Task: estimate the r2SCAN result for KSrPaZrO6 (space group P21).
Answer: G 67 GPa and E 171 GPa

Task: estimate the r2SCAN+rVV10 result for Lu5Bi3S12 (space group Pm).
Answer: crystallographic density D_x 6.80 g/cm^3, decomposition energy (negative if stable) 13 meV per atom and cohesive energy per atom 4.99 eV/atom

Task: estimate the the study of a defect in DD-RSH-CAM (on r2SCAN's structures) result for As on Se's site in La6Zn2O6Te2Se3 (space group I-4m2).
Answer: DD-RSH-CAM acceptor transition level of the defect relative to the valence band maximum 0.06 eV and deepest defect level from the nearest band edge (DD-RSH-CAM) 0.06 eV

Q: What does r2SCAN+rVV10 give for Y2Mg2Si2Te (space group R3m)?
A: The theoretical band gap is 0.1 eV.

Task: estimate the r2SCAN+rVV10 result for CsTa3O6 (space group R-3).
Answer: net magnetic moment μ 0.0 Bohr magnetons per atom

Task: estimate the r2SCAN result for the (311) surface of Ni2InO4 (space group Fd-3m).
Answer: r²SCAN ΔE_ads(H) -1.61 eV, r²SCAN ΔE_ads(S) 0.29 eV and r2SCAN adsorption energy of H relative to that of S -1.90 eV

Task: estimate the HSE06 result for orthorhombic perovskite lanthanum gallate.
Answer: theoretical smallest direct gap 5.51 eV
Measurements on it find a band gap of 4.4 eV (orthorhombic perovskite).

Q: What does r2SCAN+rVV10 give for CuBSe2 (space group P-4m2)?
A: The atomic volume is 17 Å3/atom.

Q: What does r2SCAN give for Mo3GaSi5 (space group Fmm2)?
A: The atomic volume is 14 Å3/atom.

Task: estimate the r2SCAN result for tribarium silicate (space group I4/mcm).
Answer: atomic volume 17 Å3/atom
As measured, it has a volume of 16.62 Å³/atom (diffraction).

Task: estimate the HSE06 with spin-orbit coupling result for CaMgSnTe3 (space group P3m1).
Answer: theoretical band gap 1.1 eV

Q: What does r2SCAN+rVV10, against HSE06's band edges give for H at an interstitial site in inverse perovskite Sr3GeO (space group Pnma)?
A: The distance of the deepest charge transition level from the closer band edge is 0.28 eV, the donor transition level below the conduction band minimum is 0.28 eV, the acceptor level above the VBM is 0.45 eV and the H⁺ interstitial formation energy at the valence band edge is 0.61 eV.